Calculated properties

At the DFT-HSE06 level, AgCoCl3 in C2/c shows a calculated least direct gap of 3.63 eV.
According to DFT-HSE06, SrP3N6H in P2_1/c, No. 14 has a calculated least direct gap of 5.88 eV and a calculated band gap with spin-orbit coupling of 5.86 eV.
According to DFT-HSE06, TlPbBr3 in R3c, No. 161 has a calculated least direct gap of 3.38 eV, a calculated band gap with spin-orbit coupling of 2.20 eV and a calculated least direct gap with spin-orbit coupling of 2.22 eV.
According to DFT-HSE06, Cr2SeSCl2 in Pmm2, No. 25 has a calculated least direct gap of 1.46 eV.
At the DFT-HSE06 level, RbSb2S4 in P-1, No. 2 shows a calculated least direct gap of 2.33 eV, a calculated band gap with spin-orbit coupling of 1.87 eV and a calculated least direct gap with spin-orbit coupling of 2.31 eV.
According to DFT-HSE06, SrPtTeO6 in P312, No. 149 has a calculated least direct gap of 4.15 eV, a calculated band gap with spin-orbit coupling of 3.94 eV and a calculated least direct gap with spin-orbit coupling of 3.94 eV.
According to r2SCAN+U, BaDyFe2O5 in Pmma, No. 51 (remark: 4f levels left out) has a calculated least direct gap of 1.41 eV.
At the r2SCAN+rVV10 level, Tb7IrBr12 in R-3, No. 148 (remark: 4f levels left out) shows a calculated least direct gap of 0.26 eV.
According to DFT-HSE06, SbBO3 in P2_1/c, No. 14 has a calculated least direct gap of 4.36 eV, a calculated band gap with spin-orbit coupling of 4.34 eV and a calculated least direct gap with spin-orbit coupling of 4.34 eV.
According to DFT-HSE06, SnNbO4 in Cm has a calculated least direct gap of 2.32 eV, a calculated band gap with spin-orbit coupling of 1.89 eV and a calculated least direct gap with spin-orbit coupling of 2.32 eV.
According to GW (G0W0 from HSE06), CoIrF6 in R-3, No. 148 has a calculated least direct gap of 3.38 eV, a quasiparticle weight at valence top of 0.76 and a quasiparticle weight at conduction bottom of 0.78.
At the DFT-HSE06 level, Y4N2Se2S in C2/m, No. 12 shows a calculated least direct gap of 2.41 eV and a calculated band gap with spin-orbit coupling of 2.38 eV.
According to DFT-HSE06, K2TlFeF6 in P2_1/c, No. 14 has a calculated least direct gap of 4.18 eV and a calculated band gap with spin-orbit coupling of 4.14 eV.
According to DFT-r2SCAN, KBa3RuO6 in R-3c has a calculated least direct gap of 1.61 eV.
At the DFT-HSE06 level, C8H4N8 in P21 shows a calculated least direct gap of 3.91 eV and a calculated band gap with spin-orbit coupling of 3.91 eV.
In experiments on BiOCl (P4/nmm), the smallest direct gap is 3.5 eV (298 K, optical absorption) and the band gap is 3.46 eV (at an unstated temperature). According to DFT-HSE06, bismoclite (BiOCl) has a calculated least direct gap of 4.12 eV, a calculated band gap with spin-orbit coupling of 3.23 eV and a calculated least direct gap with spin-orbit coupling of 3.74 eV.